Sn₂GeSi₃N₈ (space group Pm, no. 6) by GLLB-SC → theoretical Eg 3.37 eV
SnSe₂(110) (space group I4̄2d, no. 122), 13.4 Å film by r²SCAN → theoretical Eg 1.57 eV; vs measured: bulk SnSe2 (P-3m1): band gap 1.2 eV (300 K, optical absorption)
NiCuAl₂(110) (space group P4/mmm, no. 123), 10.4 Å film by GGA-PBE → theoretical Eg 0.00 eV
Ga₂AlP₃, slab model of the (010) surface, about 12 Å thick ({110} on the underlying cubic axes), with As for the outermost P by r²SCAN → theoretical Eg 1.45 eV
vacancy-ordered double perovskite Rb2SnBr6 (space group Fm-3m) by PBE+D3(BJ) → theoretical Eg 1.21 eV
AlCl3 (space group C2/m), sheet, 3 layers by PBE+D3(BJ) → theoretical Eg 5.24 eV
RuNi(100) (space group C2/m, no. 12), 12.5 Å film by GGA-PBE → theoretical Eg 0.00 eV
SrMg₂Bi₂(112̄0) (space group P3̄m1, no. 164), 9.6 Å film by TPSS → theoretical Eg 0.86 eV
SrGa₄(100) (space group I4/mmm, no. 139), 4.4 Å film by PBE+D3(BJ) → theoretical Eg 0.00 eV
HfZrCN(112̄0) (space group R3m, no. 160), 4.9 Å film by rev-vdW-DF2 → theoretical Eg 0.00 eV
WMoSe₄, atomically thin sheet by optB88-vdW (remark: doubtful: the gap is so narrow that the bands may be crossed or inverted) → theoretical Eg 0.05 eV
CoAgSiGe (space group Pmc2₁, no. 26) by r2SCAN+rVV10 → theoretical Eg 0.00 eV